Q: What does HSE06+D3 give for GaSeCl (space group P3m1)?
A: The mean atomic volume is 25.3 Å³/atom.

When KN3 (I4/mcm) is measured, the volume is 16.62 Å³/atom (diffraction).
Q: What does HSE06 hybrid DFT give for tetragonal KN3 (space group I4/mcm)?
A: The mean atomic volume is 17.0 Å³/atom.

When NaBaP (P-62m) is measured, the volume is 28.37 Å³/atom (diffraction).
Q: What does r²SCAN+rVV10 give for NaBaP (space group P$\bar{6}$2m)?
A: The mean atomic volume is 28.0 Å³/atom.

Q: What does r²SCAN+D4 give for ZrMoO2Cl4 (space group C2/m)?
A: The mean atomic volume is 21.2 Å³/atom.

Q: What does r²SCAN+U give for WSiO4 (space group C2/m)?
A: The mean atomic volume is 9.5 Å³/atom.

Experimentally, BiCs2F6Na (Fm-3m) has a volume of 19.40 Å³/atom (diffraction).
Task: estimate the r2SCAN meta-GGA result for elpasolite BiCs₂F₆Na.
Answer: mean atomic volume 19.2 Å³/atom

In the lab, CuI (F-43m) shows a volume of 27.74 Å³/atom (diffraction).
Task: estimate the r²SCAN+D4 result for zinc-blende CuI.
Answer: mean atomic volume 26.9 Å³/atom

Task: estimate the r2SCAN meta-GGA result for Zn$_{4}$Al$_{4}$Mo$_{3}$O$_{16}$ (space group P6$_{3}$mc).
Answer: mean atomic volume 10.3 Å³/atom

Task: estimate the r2SCAN meta-GGA result for LiMoP (space group F$\bar{4}$3m).
Answer: mean atomic volume 14.8 Å³/atom

Q: What does r²SCAN+rVV10 give for KCaIBr$_{2}$ (space group Cmcm)?
A: The mean atomic volume is 34.0 Å³/atom.

Q: What does r²SCAN+rVV10 give for SrZnBr$_{4}$ (space group I4$_{1}$/a)?
A: The mean atomic volume is 29.5 Å³/atom.

Task: estimate the r2SCAN meta-GGA result for LuRu$_{3}$H$_{8}$ (space group Pm$\bar{3}$m).
Answer: mean atomic volume 7.3 Å³/atom

Q: What does r²SCAN+rVV10 give for La$_{2}$In$_{2}$I (space group P6$_{3}$/mmc)?
A: The mean atomic volume is 32.1 Å³/atom.

Experimentally, Yb (Fm-3m) has a volume of 41.28 Å³/atom (diffraction).
Q: What does r2SCAN meta-GGA give for Yb (space group Fm$\bar{3}$m)?
A: The mean atomic volume is 35.1 Å³/atom.

Q: What does r²SCAN+rVV10 give for Ra3SnSe3S (space group R3m)?
A: The mean atomic volume is 36.3 Å³/atom.

Task: estimate the r2SCAN meta-GGA result for CsHgScTe3 (space group Cmcm).
Answer: mean atomic volume 36.1 Å³/atom

Q: What does r2SCAN meta-GGA give for MgNiZnSn (space group F$\bar{4}$3m)?
A: The mean atomic volume is 16.1 Å³/atom.

Task: estimate the r²SCAN+rVV10 result for HfOS (space group P213).
Answer: mean atomic volume 15.1 Å³/atom

Q: What does rev-vdW-DF2 give for IBrCl (space group P-1)?
A: The mean atomic volume is 34.2 Å³/atom.

Q: What does r2SCAN meta-GGA give for NaPo6Te2 (space group P-3m1)?
A: The mean atomic volume is 35.7 Å³/atom.

In experiments on CuInTe2 (I-42d), the volume is 29.33 Å³/atom (diffraction).
Q: What does r2SCAN meta-GGA give for chalcopyrite CuInTe$_{2}$?
A: The mean atomic volume is 30.3 Å³/atom.

Task: estimate the r2SCAN meta-GGA result for SrCa$_{2}$PN (space group Cc).
Answer: mean atomic volume 22.5 Å³/atom

In experiments on CrNbN (P4/nmm), the volume is 11.36 Å³/atom (diffraction).
Task: estimate the r²SCAN+rVV10 result for CrNbN (space group P4/nmm).
Answer: mean atomic volume 11.2 Å³/atom

Q: What does r2SCAN meta-GGA give for MnFe2Pd (space group Fm-3m)?
A: The mean atomic volume is 13.4 Å³/atom.

Q: What does DFT (PBE) give for BaPd$_{2}$Ge$_{2}$ (space group I4/mmm)?
A: The mean atomic volume is 22.5 Å³/atom.

Task: estimate the r2SCAN meta-GGA result for TaOsSb (space group Pnma).
Answer: mean atomic volume 18.3 Å³/atom

Q: What does r2SCAN meta-GGA give for SrAcAlO4 (space group C2/m)?
A: The mean atomic volume is 13.3 Å³/atom.

Q: What does r2SCAN meta-GGA give for Hg$_{6}$In$_{4}$Ga (space group P4/mmm)?
A: The mean atomic volume is 25.3 Å³/atom.

Experimentally, TlBiS2 (R-3m) has a volume of 26.59 Å³/atom (295 K, diffraction).
Q: What does r2SCAN meta-GGA give for TlBiS$_{2}$ (space group Fd$\bar{3}$m)?
A: The mean atomic volume is 27.0 Å³/atom.

Q: What does r2SCAN meta-GGA give for CsSnAsF$_{6}$ (space group R3m)?
A: The mean atomic volume is 23.7 Å³/atom.

Task: estimate the HSE06 hybrid DFT result for BaSmCuS$_{3}$ (space group Cmcm).
Answer: mean atomic volume 24.0 Å³/atom

Task: estimate the r²SCAN+rVV10 result for ordered Ta$_{0.5}$Nb$_{0.5}$O$_{2}$Br (space group P2$_{1}$/m).
Answer: mean atomic volume 17.1 Å³/atom